First-principles data

GeSiO4 in Cmmm by LDA (remark: doubtful) -> calculated band gap 3.35 eV
Hf-Ta-Re-Zn compound HfTaReZn in F-43m by PBE -> mean Fermi velocity 2.983 10⁵ m/s
Nb-W-Rh-Co compound NbWRh3Co3 in P-4m2 by SevenNet-0 (machine-learned potential) -> volume 13.5 Å³ per atom
CuMgS2 in C2/m by PBEsol -> density 3.734 g/cm³, mean distance to the nearest neighbour 2.362 Å, lattice constant a 6.890 Å, lattice constant b 3.401 Å, lattice constant c 5.973 Å, β of the conventional cell 105.1 °
CdSiN2 in R3m by PBE+D4 -> volume 12.3 Å³ per atom
strontium aluminum niobium oxide (Sr2AlNbO6) in P4/mmm, +0.75% uniaxial deformation along [100] by HSE06@PBE -> calculated band gap 2.49 eV
Pd-Zn compound PdZn in R-3m by MACE-MPA-0 (machine-learned potential) -> volume 15.0 Å³ per atom [measured: PdZn (P4/mmm): volume 14.06 Å³/atom (diffraction)]
Si3CO8 in C2 by r2SCAN -> calculated smallest direct gap 6.747 eV